DFT results

Within LDA, Na2N3Br in P4/mbm is found to have a theoretical smallest valence-to-conduction band gap at the same k-point of 2.884 eV.
Experimentally, GaSe (P63/mmc) at ambient pressure has a smallest direct gap of 1.97 eV (powder, diffuse reflectance). beta-GaSe in P6$_{3}$/mmc (at 1 GPa) was studied in DSH, where its theoretical smallest valence-to-conduction band gap at the same k-point equals 2.255 eV.
When ZnAl2Se4 (I-4) is measured, the band gap is 3.5 eV (single crystal, 298 K). ZnAl2Se4 in I-42m was studied in WC, where its theoretical smallest valence-to-conduction band gap at the same k-point equals 1.970 eV.
Within evGW0@r2SCAN, GaIn$_{3}$YN$_{5}$ in R3m is found to have a theoretical smallest valence-to-conduction band gap at the same k-point of 0.802 eV.
Within HSE06, In4AlGaP2As4 in Cm (biaxial ε∥ = -0.75%, (001) plane) is found to have a theoretical smallest valence-to-conduction band gap at the same k-point of 1.006 eV, an energy difference ΔE with respect to the unstrained lattice of 1.327 meV per atom and a mean in-plane stress (negative in compression) of -1.115 GPa.
In experiments on CdSiAs2 (I-42d), the band gap is 1.6 eV. chalcopyrite CdSiAs2 in I-42d was studied in B3LYP+SOC, where its theoretical smallest valence-to-conduction band gap at the same k-point equals 1.245 eV.
AuAg$_{3}$TeSe in R3 (+0.8% biaxial strain in the (0001) plane) was studied in HLE16, where its theoretical smallest valence-to-conduction band gap at the same k-point equals 1.343 eV.
MgLiCsO$_{2}$ in C2/m was studied in SCAN+rVV10, where its theoretical smallest valence-to-conduction band gap at the same k-point equals 4.215 eV.
Measurements on HgCu2GeS4 (high-temperature orthorhombic, Pmn21) find a band gap of 1.6 eV. Within PBE0, stannite-type HgCu$_{2}$GeS$_{4}$ is found to have a theoretical smallest valence-to-conduction band gap at the same k-point of 1.881 eV.
Within DD-r2SCANH, NbInO$_{4}$ in P2$_{1}$2$_{1}$2 is found to have a theoretical smallest valence-to-conduction band gap at the same k-point of 4.344 eV.
Within r2SCAN, Al$_{2}$BP$_{3}$ in I$\bar{4}$m2 (+6.75% shear strain between [001] and [110]) is found to have a theoretical smallest valence-to-conduction band gap at the same k-point of 1.230 eV.
Within DD-r2SCANH, SnIrHfLi in F$\bar{4}$3m is found to have a theoretical smallest valence-to-conduction band gap at the same k-point of 2.838 eV.